Ca₂PtAu (P4/mmm, #123) | HISS | volume 22.8 A^3/atom
Ba2SeH2 (I4/mmm) | r2SCAN+D3(BJ) | volume 23.9 A^3/atom
Sr2ZnBi2 (Cmc21) | SevenNet-l3i5+D3(BJ) (machine-learned potential) (remark: doubtful: it relaxed to a cell whose proportions differ from the given one's by over 8%) | volume 32.2 A^3/atom
Ti₅Al₂ (C2/m, #12), at 12 GPa | DFT (PBEsol) | volume 14.8 A^3/atom
RbKPb₂S₃ (Cm, #8) | DFT (PBEsol) | volume 32.8 A^3/atom
MoN₂ (molybdenum dinitride) (Fd-3m, #227) | rSCAN | volume 25.0 A^3/atom
KF₂ (I4/mmm, #139) | DFT (PBEsol) | volume 16.4 A^3/atom
Ag₃AuAl₄ (P4/mmm, #123) | r2SCAN meta-GGA | volume 16.4 A^3/atom
Cs2AgTlCl2F4 (I4/mmm) | SevenNet-l3i5+D3(BJ) (machine-learned potential) | volume 23.8 A^3/atom
HfZr₂MoN₄ (P2/m, #10) | HSE06 hybrid DFT | volume 11.3 A^3/atom
orthorhombic osmium diboride, (001) biaxial strain, ε = +1% | HSE06 hybrid DFT | volume 9.2 A^3/atom [experiment: unstrained OsB2 (Pmmn): volume 9.14 Å³/atom (diffraction)]
In₂SbAlAs₄ (R3m, #160) | DFT (PBEsol) | volume 27.6 A^3/atom